| Compound | Space group | Case | Functional | Average volume per atom [Å³/atom] | expt. |
|---|---|---|---|---|---|
| magnesium telluride | P63/mmc | - | DFT (LDA) | 30.5 | MgTe (P63mc): volume = 33.00 Å³/atom (diffraction) |
| In3Ag5O4 | Pm | - | SevenNet-0 (machine-learned potential) | 18.0 | - |
| Zn2SSe | Ima2 | - | Stillinger-Weber (force field) | 21.5 | - |
| nickel carbonate | R-3c | no spin | DFT-r2SCAN | 8.8 | NiCO3 (R-3c): volume = 8.98 Å³/atom (diffraction) |
| Au4BaS6 | R-3m | - | PET-MAD-S 1.6 (machine-learned potential) | 33.2 | - |
| Ga4In3As3Sb4 | R3m | +3% uniaxial strain along [0001] | MACE-MPA-0+D3(BJ) (machine-learned potential) | 29.1 | - |
| Al3Ga2As5 | I-4m2 | at 6 GPa | DFT-PBE | 21.9 | - |
| Al4CuNi3 | R-3m | -1% biaxial strain in the (0001) plane | SevenNet-l3i5 (machine-learned potential) | 12.1 | - |